Simulation summary

| Compound | Symmetry | measured | Functional | Remark | Bulk elastic modulus [GPa] |
|---|---|---|---|---|---|
| ZrNbTi2O8 | No. 21 | - | PET-OMat-S (machine-learned potential) | - | 174 |
| ordered HgS0.25Se0.5Te0.25 | No. 6 | - | Stillinger-Weber (force field) | - | 52 |
| Rh | Fm-3m | bulk modulus 282 GPa (fcc) | PBEsol | - | 303 |
| WSeO6 | No. 123 | - | PET-OMat-S (machine-learned potential) | - | 146 |
| SiSSe | No. 156 | - | PET-MAD-S 1.6+D3(BJ) (machine-learned potential) | - | 49 |
| ordered Si0.125Ge0.875 | No. 156 | - | PBE | - | 63 |
| face-centered cubic Hf | - | Hf (P63/mmc): bulk modulus 110.4 GPa (295 K, ultrasonic interferometry) | CHGNet 0.3.0 (machine-learned potential) | - | 112 |
| diamond-cubic Ge | Fd-3m | bulk modulus 75 GPa (diamond, 300 K) | WC | - | 68 |
| MnRuPt2Ni4 | No. 25 | - | PET-OMat-S (machine-learned potential) | - | 177 |
| HgSO4 | No. 31 | - | MACE-MPA-0 (machine-learned potential) | - | 48 |
| Ti3WCo8 | R3m | - | EAM (force field) | - | 175 |
| TiSiN2O | No. 9 | - | MACE-MPA-0+D3(BJ) (machine-learned potential) | doubtful: it relaxed to a cell whose proportions differ from the given one's by over 8% | 106 |